Cd4SnSiO8 (space group C2/m) by HSE06@PBE → calculated Eg 1.8 eV
orthorhombic tantalum pentoxide (space group Pmmn), +1% biaxial strain in the (100) plane by PBE → calculated Eg 2.4 eV [experiment: unstrained Ta2O5 (phase not stated): band gap 4.0 eV]
InSb3Se3Te3, sheet by PBEsol → calculated Eg 0.5 eV
monoclinic Sr₂MgB₂O₆ (space group C2/m), +1.5% biaxial strain in the (010) plane, other dimensions held by PBE → calculated Eg 4.4 eV [experiment: unstrained Sr2MgB2O6 (C2/m): optical gap 7.21 eV (single crystal, UV cut-off edge in transmission)]
rocksalt scandium antimonide (space group Fm-3m) by RPBE → calculated Eg 0.0 eV
rocksalt indium nitride (space group Fm-3m), +1.5% uniaxial strain along [001] by PBEsol → calculated Eg 0.0 eV [experiment: unstrained InN (phase not stated): band gap 0.7 eV (typical value)]
MoReSe4, sheet, on the lattice of MoReS4 by PBEsol → calculated Eg 0.0 eV
Zn2AsF (space group R3m), at 15 GPa by PBEsol → calculated Eg 0.0 eV
phenacite-type germanium nitride, -1.5% biaxial strain in the (0001) plane by HSE06 → calculated Eg 3.5 eV
SnGeSb4Te8, sheet by HSE06@PBE → calculated Eg 0.5 eV
tetragonal LaBi₂O₄Cl (space group P4/mmm), on the lattice of YBi2O4Cl by PBE+U → calculated Eg 1.4 eV [experiment: unstrained LaBi2O4Cl (P21/c): band gap 2.79 eV (powder, optical absorption edge)]
WNbS₃Se, two-dimensional structure, -0.75% uniaxial strain in its plane, at right angles to a shortest lattice vector by LDA → calculated Eg 0.0 eV